Computed values

- SnGe<sub>2</sub>Si<sub>5</sub> (Cm): DFT-PBEsol mean atomic volume 22.3 Å³/atom
- tetragonal perovskite SrZrO<sub>3</sub>: MACE-MPA-0 (machine-learned potential) mean atomic volume 14.4 Å³/atom [observed: SrZrO3 (Pnma): volume = 13.79 Å³/atom (diffraction)]